Calculated properties

| Compound | Space group | Case | Method | Remark | Polycrystalline longitudinal sound velocity [km/s] | Polycrystalline shear wave velocity [km/s] | Debye temperature from elastic wave velocities [K] | lab value |
|---|---|---|---|---|---|---|---|---|
| zinc blende Si$_{0.5}$Ge$_{0.5}$ | - | - | GFN1-xTB (tight binding) | - | 5.967 | 3.295 | 383.6 | - |
| ordered Ba$_{0.5}$Sr$_{0.5}$CrO$_3$ | Fm$\bar{3}$m | - | PET-OMat-S (machine-learned potential) | not the ground state | 6.342 | 3.333 | 482.6 | - |
| antifluorite magnesium stannide | - | - | PBEsol | - | 4.753 | 2.791 | 313.2 | Debye temperature 340 K (from elastic constants, from measured elastic constants) |
| cubic perovskite strontium zirconate | - | - | SevenNet-0 (machine-learned potential) | - | 7.322 | 4.113 | 555.1 | - |
| L12 MnPt$_3$ | Pm$\bar{3}$m | - | MACE-MPA-0 (machine-learned potential) | - | 4.548 | 2.279 | 307.5 | - |
| fcc ruthenium | - | - | SevenNet-0 (machine-learned potential) | - | 4.914 | 1.049 | 148.2 | Ru (P63/mmc): longitudinal speed of sound 6.75 km/s (single crystal); Ru (hcp, P63/mmc): transverse speed of sound 3740 m/s; Ru (hexagonal, P63/mmc): Debye temperature 600 K (approximate) |
| Mg$_3$Sn | Pm$\bar{3}$m | - | PET-OMAD-S (machine-learned potential) | - | 4.846 | 2.675 | 317.8 | - |
| antiperovskite Sc$_3$AlC | - | at the lattice parameters of Sc$_3$GaC | PBE | - | 8.377 | 5.218 | 653.0 | - |
| wurtzite AlP | P63mc | - | r²SCAN | - | 8.215 | 4.643 | 561.8 | AlP (F-43m): Debye temperature 687 K (300 K) |
| rock salt scandium monosulfide | Fm$\bar{3}$m | - | MACE-MPA-0 (machine-learned potential) | - | 7.199 | 4.139 | 525.9 | - |
| AuNi3 | Pm-3m | - | EAM (force field) | - | 4.116 | 1.992 | 288.2 | - |
| L21 Co$_2$MnSi | - | at the lattice parameters of Co$_2$MnGa | MACE-MPA-0 (machine-learned potential) | - | 5.934 | 3.325 | 483.4 | unstrained Co2MnSi (Fm-3m): Debye temperature 520 K (calorimetric, low-temperature specific heat) |